Simulation summary

TiS (P63/mmc, No. 194), +1.6% uniaxial strain along [0001] by GGA-PBEsol -> density of states within about 0.2 eV of the Fermi level 0.506 states/eV per atom, energy relative to the unstrained cell 2.419 meV/atom, uniaxial stress, positive in tension 4.104 GPa
TaSbO5 (Pm, No. 6) by PET-MAD-S 1.6 (machine-learned potential) -> bulk modulus 194 GPa
AgAl (P-6m2, No. 187) by GGA-PBEsol -> volume 16.2 Å³ per atom [expt.: AgAl (R-3m): volume 17.18 Å³/atom (diffraction)]
BaSrSnZrO6 (Pmmm, No. 47) by GGA-PBEsol (remark: doubtful) -> mean electron mass 0.40 electron masses
Ca2Mg4AsBi3 (Cm) by LDA -> energy of formation -0.70 eV per atom
AlSb (Cmcm, No. 63), +3% uniaxial strain along [010], other dimensions held by GGA-PBEsol -> density of states within about 0.2 eV of the Fermi level 0.380 states/eV per atom, uniaxial stress, positive in tension 1.749 GPa
Ta3Nb2VN6 (P-6, No. 174) by GGA-PBEsol -> density of states within about 0.4 eV of the Fermi level 0.163 states/eV per atom
FeNiO2 (C2/m, No. 12), +1% biaxial strain in the (100) plane by GGA-PBE -> volume 9.7 Å³ per atom
PbSiGe2 (R3m, No. 160), +2.4% uniaxial strain along [0001] by GGA-PBE -> density of states within about 0.2 eV of the Fermi level 0.170 states/eV per atom, mean Fermi velocity 6.527 10⁵ m/s, energy relative to the unstrained cell 4.091 meV/atom, uniaxial stress, positive in tension 1.899 GPa
rhombohedral CsGeCl3, -0.75% biaxial strain in the (0001) plane by WC -> energy relative to the unstrained cell 0.570 meV/atom, mean in-plane stress, positive in tension -0.251 GPa
Cr2PAs (P-6m2, No. 187), at 6 GPa by GGA-PBE -> volume 14.1 Å³ per atom
SrHfMoO6 (F-43m, No. 216) by GGA-PBEsol -> volume 13.9 Å³ per atom
Al3AsSb2 (P3m1), on the lattice of Ga3AsSb2 by PW91 -> computed band gap 0.36 eV
Ni3Al2O6 (Pnnm) by r²SCAN -> largest spin moment on one atom 1.670 μB
Hg2Be2S3Se (P3m1) by GGA-PBE -> elastic Debye temperature 246.5 K
Sr2TiSnO6 (Fm-3m, No. 225) by r2SCAN+SOC -> computed smallest direct gap 3.571 eV
CrNiF4 (Cmmm, No. 65) by LAK (remark: not the ground state) -> density of states within about 0.2 eV of the Fermi level 0.757 states/eV per atom, spin polarisation near the Fermi level -72.28 %, largest spin moment on one atom 2.286 μB
Hf2ZrTiO8 (C222), +3.6% biaxial strain in the (001) plane by GW (G₀W₀@PBEsol) -> computed smallest direct gap 4.929 eV
Ba2AlTaO6 (Fm-3m, No. 225) by GGA-PBEsol -> elastic Debye temperature 530.4 K
Mn2Fe2PdNi3 (Pmmm, No. 47), -0.75% uniaxial strain along [010] by AM05 -> density of states within about 0.2 eV of the Fermi level 1.108 states/eV per atom, spin polarisation near the Fermi level -44.38 %, largest spin moment on one atom 3.216 μB
Mn3Sn (I4/mmm, No. 139) by rSCAN -> density of states within about 0.2 eV of the Fermi level 0.480 states/eV per atom, mean Fermi velocity 3.423 10⁵ m/s, spin polarisation near the Fermi level -57.12 %, largest spin moment on one atom 3.683 μB [expt.: Mn3Sn (P63/mmc): ordered moment 2.54 μB (single crystal, for Mn, single-crystal neutron diffraction at 300 K)]
Si5CGe4 (R3m), +2% uniaxial strain along [0001], other dimensions held by MACE-MPA-0 (machine-learned potential) -> energy relative to the unstrained cell 3.436 meV/atom, uniaxial stress, positive in tension 2.764 GPa
2H-AgInO2, -3% biaxial strain in the (0001) plane by GGA-PBE -> energy relative to the unstrained cell 17.25 meV/atom, mean in-plane stress, positive in tension -6.068 GPa
HfWO5 (Pmm2, No. 25), +2% biaxial strain in the (001) plane, other dimensions held by HSE06@PBE -> computed smallest direct gap 1.685 eV